{"compound": "ordered Ba0.5Ca0.5PbTi2O6", "space_group": "Amm2", "method": "SevenNet-0 (machine-learned potential)", "V/N [Å^3/atom]": 13.9}
{"compound": "cubic indium monophosphide", "space_group": "F-43m", "experiment": "volume 25.41 Å³/atom (diffraction)", "method": "GFN1-xTB (tight binding)", "V/N [Å^3/atom]": 26.7}
{"compound": "Ga2In2As3N", "space_group": "Fmm2", "method": "PBEsol", "V/N [Å^3/atom]": 21.7}
{"compound": "ordered Ge0.5Si0.5O2", "space_group": "I41/amd", "method": "PBE", "V/N [Å^3/atom]": 9.5}
{"compound": "ordered In0.2Ga0.6Al0.2P0.4As0.6", "space_group": "Cm", "method": "GFN1-xTB (tight binding)", "V/N [Å^3/atom]": 23.2}
{"compound": "NiPdGe", "space_group": "P4/nmm", "method": "PBEsol", "V/N [Å^3/atom]": 13.3}
{"compound": "HfWTe8", "space_group": "P422", "method": "RPBE", "V/N [Å^3/atom]": 32.7}
{"compound": "delta-gallium monoselenide", "space_group": "P63mc", "experiment": "volume 24.41 Å³/atom (diffraction)", "method": "PBE+D4", "V/N [Å^3/atom]": 24.4}
{"compound": "SnTlCsCl6", "space_group": "F-43m", "method": "r²SCAN+rVV10", "V/N [Å^3/atom]": 28.4}
{"compound": "ordered Ba0.5Sr0.5TiO3", "space_group": "I4mm", "method": "CHGNet 0.3.0 (machine-learned potential)", "V/N [Å^3/atom]": 12.9}
{"compound": "Si2GeC", "space_group": "P-4m2", "method": "PET-OMAD-S (machine-learned potential)", "V/N [Å^3/atom]": 15.0}
{"compound": "ordered Mg1.5Zn0.5Sn0.5Si0.5O4", "space_group": "R3m", "method": "r2SCAN", "V/N [Å^3/atom]": 10.4}
{"compound": "ordered TaAs0.5P0.5", "space_group": "Imm2", "method": "PET-OMat-S (machine-learned potential)", "V/N [Å^3/atom]": 16.7}
{"compound": "InAgI2", "space_group": "I4/mcm", "method": "PET-OMAD-S (machine-learned potential)", "V/N [Å^3/atom]": 31.3}
{"compound": "red copper oxide (Cu2O)", "space_group": "Pn-3m", "experiment": "volume 12.97 Å³/atom (diffraction)", "method": "MACE-MPA-0 (machine-learned potential)", "V/N [Å^3/atom]": 13.2}
{"compound": "Ba3Pd6P3SbAs2", "space_group": "Cm", "method": "PBEsol", "V/N [Å^3/atom]": 21.4}